Computed values

rVV10 run on C4H9N5 (space group C2/c) finished: average electron effective mass = 3.96 m_e
DFT (r2SCAN) run on Be2Si2P3Sb (space group C2) finished: E_f = -0.27 eV atom⁻¹
WC run on Mg2NY6 (space group No. 225) (remark: doubtful: it includes the strain energy of another functional's geometry) finished: E_f = -0.42 eV atom⁻¹
hybrid DFT (HSE06) run on Ag6TaNbS8 (space group P-4m2) finished: E_f = -0.59 eV atom⁻¹
hybrid DFT (HSE06) run on Br2CaI2Rb2 (space group No. 139), in the unit cell of Rb2CaCl2I2 finished: theoretical direct gap E_g,dir = 5.231 eV
hybrid DFT (HSE06) run on wurtzite magnesium telluride finished: theoretical E_g = 3.28 eV [expt.: band gap 3.49 eV (β, wurtzite, direct)]
hybrid DFT (HSE06) run on Ag6LaSi2 (space group No. 123) finished: E_f = -0.24 eV atom⁻¹
hybrid DFT (HSE06) run on Ag7F31Zr6 (space group No. 148), uniaxial strain ε = +1% along [11-20] finished: cell volume per atom = 12.8 Å³ per atom [expt.: unstrained Ag7F31Zr6 (R-3): volume 12.61 Å³/atom (diffraction)]
DFT (LDA) run on C18H14O2Se2 (space group No. 2) (remark: doubtful: it includes the strain energy of another functional's geometry) finished: E_f = -0.01 eV atom⁻¹
r2SCAN+D3(BJ) run on Sb3ScSe4Te2 (space group No. 8) finished: average electron effective mass = 0.32 m_e
DFT (r2SCAN) run on L12 Mn3Ge (space group Pm-3m) finished: unit-cell edge length a = 3.785 Å, D_calc = 7.272 g/cm³, mean nearest-neighbor separation = 2.676 Å, shortest Ge–neighbor distance in the first coordination shell = 2.676 Å, longest center-to-vertex distance in the Ge coordination polyhedron = 2.676 Å [expt.: a = 3.802 Å (powder, X-ray Rietveld refinement)]
hybrid DFT (HSE06) run on Ga5AlP4Sb2 (space group Pmm2) finished: theoretical direct gap E_g,dir = 1.053 eV